Computed values

Calculations on Sn2Pb3Se2Te3 (R3m) with HSE06 hybrid DFT yield a calculated band gap of 0.56 eV. Calculations on Ce₄Mn₄Si₃Ge (I4mm, No. 107) with HSEsol yield a calculated band gap of 0.00 eV. Calculations on Co₃NiSi₈ (Pm-3m, No. 221) (+1.5% biaxial strain in the (110) plane) with r2SCAN meta-GGA yield a calculated band gap of 0.00 eV. Calculations on BaSrAl4O8 (P-31m) with evGW@r²SCAN yield a calculated band gap of 7.72 eV. Calculations on In₃BAs₃Sb (Pm, No. 6) with WC yield a calculated band gap of 0.00 eV. With HSE06 hybrid DFT, we obtain for HfTiZr₆ (Cmmm, No. 65) (on the lattice of HfTiNb6) a calculated band gap of 0.00 eV. With evGW@r²SCAN, we obtain for Ba2OsH6 (Fm-3m) a calculated band gap of 3.69 eV. Calculations on IrBiS (P2₁3, No. 198) with HSE06 hybrid DFT yield a calculated band gap of 1.41 eV. With LAK, we obtain for HgZn₃SeTe₂S (Pm, No. 6) a calculated band gap of 0.79 eV. Calculations on defect chalcopyrite cadmium indium telluride (at 1 GPa) with HSE06 hybrid DFT yield a calculated band gap of 1.67 eV. Experiment gives CdIn2Te4 (I-4) at ambient pressure a band gap of 1.27 eV (optical absorption). Calculations on In₂AlGaP₃As (Cm, No. 8) with HSE06 hybrid DFT yield a calculated band gap of 1.76 eV. Calculations on BeCuP (P6₃mc, No. 186) with DFT (PBEsol) yield a calculated band gap of 0.00 eV. With LDA (VWN), we obtain for HfSnO4 (I-4m2) a calculated band gap of 3.10 eV. With r2SCAN meta-GGA, we obtain for Ru2Al3 (I4/mmm) (-4.5% biaxial strain in the (110) plane) a calculated band gap of 0.00 eV. With HSE06 hybrid DFT, we obtain for SrCa₂LiN (P4/mmm, No. 123) (on the lattice of SrCa2AgN) a calculated band gap of 0.00 eV. Calculations on hafnium(IV) nitride (R-3m, No. 166) with HISS yield a calculated band gap of 2.43 eV. Experimentally, Hf3N4 (I-43d) has a band gap of 1.8 eV (at an unstated temperature, by x-ray absorption and emission). With DD-RSH-CAM, we obtain for HfTa₂WO₁₀ (P4mm, No. 99) a calculated band gap of 4.38 eV. With HSE06 hybrid DFT, we obtain for K2TaRuO6 (Fm-3m) (remark: doubtful: the cells may be in different spin or electronic states, so their differences needn't come from the stated change) a calculated band gap of 1.07 eV. With HSE06 hybrid DFT, we obtain for CaInO₂Br (C2/m, No. 12) a calculated band gap of 4.01 eV. With DD-r²SCANH+SOC, we obtain for Ba₃SrAu₂O₄Cl₂ (Cm, No. 8) a calculated band gap of 4.58 eV. With PBEsol+D3(BJ), we obtain for aluminum nitride (Fm-3m, No. 225) (+1% biaxial strain in the (001) plane) a calculated band gap of 4.28 eV. In the lab, unstrained AlN (wurtzite, P63mc) shows a band gap of 6.23 eV (direct). With HSE06 hybrid DFT, we obtain for SrNi₂Cu₃ (P6/mmm, No. 191) a calculated band gap of 0.00 eV. Calculations on α-yttrium dicarbide (-2% uniaxial strain along [110]) with HSE06 hybrid DFT yield a calculated band gap of 0.00 eV. Experiment gives unstrained YC2 (CaC2 type (C11a), body-centred tetragonal, I4/mmm) a band gap of 0 eV (a metal, no gap). With r²SCAN0+SOC, we obtain for Ba₂PdH₄ (I4/mmm, No. 139) a calculated band gap of 2.96 eV. With HISS, we obtain for VTa₄TiC₆ (P-3m1, No. 164) a calculated band gap of 0.00 eV. With LAK, we obtain for TiCuAl₂ (P4mm, No. 99) a calculated band gap of 0.00 eV. With mBEEF, we obtain for Li₂TiTeO₆ (Fm-3m, No. 225) a calculated band gap of 2.41 eV. In experiments on Li2TiTeO6 (Pnn2), the band gap is 3.67 eV. With HSE06 hybrid DFT, we obtain for GaAl₂As₃ (Imm2, No. 44) a calculated band gap of 2.11 eV. With HSE06 hybrid DFT, we obtain for BaCa3Zn4Ge4 (C2/m) (-0.8% uniaxial strain along [001]) a calculated band gap of 0.00 eV. With TM, we obtain for RbNaMgO2 (C2/c) (+1.5% biaxial strain in the (001) plane) a calculated band gap of 2.66 eV. Calculations on Na₂AuH₅ (I4mm, No. 107) with MGGAC yield a calculated band gap of 1.44 eV. With HSE06 hybrid DFT, we obtain for HfSi2C3 (Imm2) a calculated band gap of 1.22 eV.